Computed values

* trigonal Sn3SiGe4 (P3m1): DFT (PBEsol) volume 26.6 Å³/atom
* trigonal Ga2AlN2Sb (P3m1): DFT (PBEsol) volume 15.7 Å³/atom
* monoclinic MgZnZr2O6 (Cm): r2SCAN meta-GGA volume 11.0 Å³/atom
* tetragonal MgZnO2 (I41/amd), ε_[100] = +1%, uniaxial: PBEsol+D3 volume 9.5 Å³/atom
* MgCdZn2O4 (P3m1): PET-OMat-S (machine-learned potential) volume 13.4 Å³/atom
* cubic K2SiF6 (Fm-3m): r2SCAN meta-GGA volume 14.4 Å³/atom; vs lab value: volume 14.47 Å³/atom (diffraction)
* Be5Pd (F-43m): DFT (PBE) volume 9.0 Å³/atom
* Fe3CoNi8 (P2/m), +0.75% uniaxial strain along [001]: MACE-MPA-0 (machine-learned potential) volume 11.2 Å³/atom